Task: estimate the rVV10 result for Bi3SbSe2Te4 in R3m, #160 (-1.5% uniaxial deformation along [1-100]) (remark: without LO-TO splitting).
Answer: top optical phonon 161 cm-1

Q: What does BEEF-vdW give for LaYO3 (lanthanum yttriate) in P3m1, #156 (superlattice, 3/3 stacking)?
A: The volume is 15 Å³/atom.

Q: What does HSE06 hybrid DFT give for TiAuZn4 in P6/mmm?
A: The theoretical band gap is 0.0 eV.

Q: What does vdW-DF-C09 give for BaSi2 (barium silicide) in P4_332, #212 ((001) biaxial strain, ε = +2.4%) (remark: without LO-TO splitting)?
A: The top optical phonon is 362 cm-1.
As measured, BaSi2 (orthorhombic, Pnma) has a highest zone-centre phonon of 486 cm⁻¹ (film, Raman microscopy).

Task: estimate the PBEsol+DMFT result for NiFe2V in R-3m, #166.
Answer: theoretical band gap 0.0 eV

Q: What does DFT-LDA give for ScHfAl in P4/nmm?
A: The density of states within about 0.2 eV of the Fermi level is 0.957 states/eV per atom.

Task: estimate the vdW-DF2 result for Nb2CSi in Imm2 (on the lattice of W2CSi) (remark: doubtful: the cells may differ in a second way, such as a distortion that only some of them made, so their differences needn't come from the stated change).
Answer: density of states within about 0.2 eV of the Fermi level 0.530 states/eV per atom and mean Fermi velocity 3.245 10⁵ m/s

Task: estimate the GGA-PBEsol result for Ga2InP2As in P1, #1.
Answer: mean electron mass 0.06 m_e